Simulation summary

[an optimally tuned hybrid with spin-orbit coupling] lutetium niobium oxide (LuNbO4) (P2/c, no. 13): calculated band gap Eg = 5.49 eV
[HSE06 hybrid DFT] lithium lanthanum tantalum oxide (LiLa2TaO6) (I4/m, no. 87): calculated band gap Eg = 5.09 eV
[DFT (PBE)] Mn-Co-Al compound MnCo4Al3 (Im-3m, no. 229): calculated band gap Eg = 0.00 eV
[GW (G0W0 from r2SCAN)] 1T-ZrS2 (P-3m1, no. 164), start: r²SCAN: calculated band gap Eg = 2.16 eV; vs observed: band gap 1.68 eV (1T octahedral layered)
[r2SCAN meta-GGA] Tl2SiTe3 (P-1): calculated band gap Eg = 0.84 eV
[HSE06 hybrid DFT] CsPbCl3 (P213): calculated band gap Eg = 4.09 eV
[HSE06 hybrid DFT] silver selenide (Ag2Se) (P212121, no. 19): calculated band gap Eg = 0.00 eV; vs observed: band gap 0.2 eV (polycrystal)
[HSE06 hybrid DFT] rubidium calcium cadmium bromide (Rb2CaCdBr6) (Fm-3m, no. 225): calculated band gap Eg = 4.27 eV
[r2SCAN meta-GGA] CsZr2AsTe2 (P63/mmc), no spin: calculated band gap Eg = 0.00 eV
[DFT (PBEsol)] cesium lanthanum ruthenium oxide (CsLaRu2O7) (P4/mmm, no. 123): calculated band gap Eg = 0.00 eV
[r2SCANh] RbSb(AsO4)2 (P-3, no. 147): calculated band gap Eg = 4.33 eV
[HSE06 hybrid DFT] rubidium indium tungsten oxide (RbInW2O8) (P-3m1, no. 164): calculated band gap Eg = 6.34 eV
[r2SCAN meta-GGA] silver chromium sulfide (AgCrS2) (Fd-3m, no. 227): calculated band gap Eg = 0.60 eV
[r2SCAN meta-GGA] zinc manganese oxide (ZnMn3O6) (R3, no. 146): calculated band gap Eg = 0.95 eV
[HSE06 hybrid DFT] Cs2NbHO3 (I4mm): calculated band gap Eg = 2.55 eV
[r2SCAN+rVV10] Cu2MnSiSe4 (I-42m, no. 121): calculated band gap Eg = 1.17 eV
[HSE06 hybrid DFT] Ar2AgVF6 (Fm-3m, no. 225): calculated band gap Eg = 2.99 eV
[HSE06 hybrid DFT] LiAgIn2Se4 (I-4): calculated band gap Eg = 1.81 eV
[HSE06+D3] RaCdSiTe4 (I-4, no. 82): calculated band gap Eg = 1.07 eV
[HSE06 hybrid DFT] ZrNiSi (Pnma): calculated band gap Eg = 0.00 eV
[HSE06 hybrid DFT] SiPH6Br (R3, no. 146): calculated band gap Eg = 5.90 eV
[r2SCAN+D4] SeOCl2 (P21): calculated band gap Eg = 2.91 eV
[r2SCANh] Ag2InBSe4 (I-4): calculated band gap Eg = 1.55 eV
[r2SCANh] cesium magnesium hydride (Cs2MgH4) (I4/mmm, no. 139): calculated band gap Eg = 4.11 eV